MoVSe2Te2 (space group Pm), sheet, 3 layers
functional: r2SCAN+rVV10
calculated bandgap energy: 0.0 eV

Cd2Hg2SeTe3 (space group Pmm2), As substituting for Te (site 1 of 2), 1 in 12
functional: HSE06
remark: doubtful: it includes the strain energy of another functional's geometry
energy of substitution: 1.5 eV

K4OBr2 (space group I4/mmm)
functional: r2SCAN
length of lattice vector a: 5.146 Å
lattice constant c: 16.52 Å
observed: a = 5.145, c = 16.527 Å (anti-K2NiF4 type)

Mg$_{15}$Si (space group P$\bar{6}$m2), neutral interstitial silicon, supercell of 48 atoms
functional: optB88-vdW
density of electronic states g(E) within roughly 0.4 eV on either side of the Fermi level: 0.405 states/eV per atom

2H beta-GaSe, boron incorporated on the gallium sublattice, 1/16 substitution
functional: HSE06+D3(BJ)
calculated maximum gap around the Fermi energy: 1.659 eV
calculated energy separation between the highest filled and lowest empty states: 1.659 eV
observed: undoped GaSe (P63/mmc): band gap 2.0 eV

RuRhPtAl$_3$ (space group Amm2), (010)-oriented surface, slab thickness = 8.3 Å
functional: mBEEF
WF: 5.0 eV

A15 Nb3Si (space group Pm-3n), Sb substituting for Si, 1 in 8
functional: HSE06
density of electronic states g(E) within roughly 0.4 eV on either side of the Fermi level: 0.839 states/eV per atom

LiUO$_3$ (space group R3c), sodium incorporated on the lithium sublattice, 1/8 substitution
functional: HSE06
remark: doubtful
calculated maximum gap around the Fermi energy: 3.447 eV

purple plague (AuAl$_2$), titanium incorporated on the gold sublattice, 1/8 substitution
functional: PBEsol
energy of substitution: 3.0 eV

CuAl$_4$ (space group R$\bar{3}$m), (0001)-oriented surface, slab thickness = 11.1 Å
functional: LDA
density of electronic states g(E) within roughly 0.2 eV on either side of the Fermi level: 0.362 states/eV per atom

Ni6BSi2 (space group P31m), neutral Si vacancy, 27-atom cell, from the pure elements
functional: AM05
remark: doubtful: it includes the strain energy of another functional's geometry
E$_{form}$: 3.4 eV

Zr$_6$N$_5$O (space group C2/m)
functional: MACE-MPA-0 (machine-learned potential)
elastic Debye temperature θ$_D$: 565.3 K

HfTeHI (space group R3m)
functional: r2SCAN+D3(BJ)
electron effective mass m*: 0.65 m_0

hexagonal LiO (space group P63/mmc), W substituting for Li (site 2 of 2), 1 in 16
functional: PBEsol
remark: doubtful: the moment doesn't fit the electron count, so bands are partly filled on this k-mesh
net spin magnetization integrated over the cell: 0.815 Bohr magnetons
largest local magnetic moment (spin contribution): 0.204 Bohr magnetons

In$_3$Ga$_2$As$_3$Sb$_2$ (space group Imm2), (010)-oriented surface, slab thickness = 8.7 Å
functional: HSE06
EA: 3.9 eV

Mo$_3$S$_5$Se (space group P3m1), arsenic incorporated on the sulfur sublattice (site 2 of 5), 1/20 substitution
functional: GFN1-xTB (tight binding)
remark: doubtful: it relaxed to a cell whose proportions differ from the given one's by over 8%
calculated maximum gap around the Fermi energy: 0.703 eV
calculated energy separation between the highest filled and lowest empty states: 0.000 eV

orthorhombic NbWRu2O8 (space group Pmmm, no. 47), point defect V(Ru)^{0} (site 1 of 2), 36-atom supercell, elemental reference states
functional: r2SCAN
E$_{form}$: 0.3 eV

FePt$_4$ (space group I4/m), (110)-oriented surface, slab thickness = 13.0 Å
functional: HISS
calculated bandgap energy: 0.0 eV

CaSn2Bi2 (space group R-3m), (0001) surface, 8.9 Å film
functional: r2SCAN
⟨d$_{NN}$⟩: 3.100 Å
film thickness measured between the outermost atomic centers: 7.104 Å
shortest interatomic contact: 3.053 Å

Au12InSi (space group R-3)
functional: HSEsol
calculated bandgap energy: 0.0 eV

BaCaPtAl (space group R3m)
functional: LDA
density of electronic states g(E) within roughly 0.4 eV on either side of the Fermi level: 0.913 states/eV per atom

GaAl$_6$As$_7$ (space group I$\bar{4}$m2), neutral aluminum-on-arsenic antisite (site 1 of 4), supercell of 28 atoms
functional: r2SCAN+rVV10
remark: doubtful: the moment doesn't fit the electron count, so bands are partly filled on this k-mesh
net spin magnetization integrated over the cell: 1 Bohr magnetons
largest local magnetic moment (spin contribution): 0.165 Bohr magnetons

HfNb$_3$WC$_5$ (space group R3m), titanium incorporated on the tungsten sublattice, 1/4 substitution
functional: r2SCAN+SOC
remark: doubtful: it includes the strain energy of another functional's geometry
energy of substitution: -3.1 eV

AgSnBi (space group R$\bar{3}$m)
functional: SG4
remark: doubtful: it includes the strain energy of another functional's geometry
enthalpy of formation: 0.1 eV/atom

Ga$_4$AsSb$_3$ (space group P$\bar{4}$m2), aluminum incorporated on the gallium sublattice (next to 2 As and 2 Sb), 1/16 substitution
functional: r2SCAN
length of lattice vector a: 4.263 Å
lattice constant c: 12.01 Å
average nearest-neighbor distance at the 4-coordinate dopant site: 2.583 Å
change in average atomic volume: 0.077 %

K$_2$PdS$_2$ (space group Cmc2$_1$)
functional: PBEsol
electron effective mass m*: 0.74 m_0

Y$_2$PtAl (space group P4/mmm), (110)-oriented surface, slab thickness = 12.5 Å
functional: HSE06
calculated bandgap energy: 0.0 eV

Cd2ZnTe3 (space group C2)
functional: PET-MAD-S 1.6 (machine-learned potential)
mean atomic volume: 33 Å3/atom

W$_2$Ru$_5$Ir (space group I4/mmm), neutral ruthenium-on-tungsten antisite, supercell of 32 atoms
functional: r2SCAN+SOC
density of electronic states g(E) within roughly 0.4 eV on either side of the Fermi level: 0.812 states/eV per atom

Sr2FeGa3 (space group P63/mmc), Ni substituting for Fe, 1 in 6
functional: PBEsol
remark: not the ground state
energy of substitution: -1.0 eV

Mg$_3$LaY$_2$Ir$_3$ (space group Amm2)
functional: r2SCAN
enthalpy of formation: -0.7 eV/atom

Mg$_{14}$CoGe$_{13}$O$_{42}$ (space group R3)
functional: PBEsol
largest local magnetic moment (spin contribution): 0.739 Bohr magnetons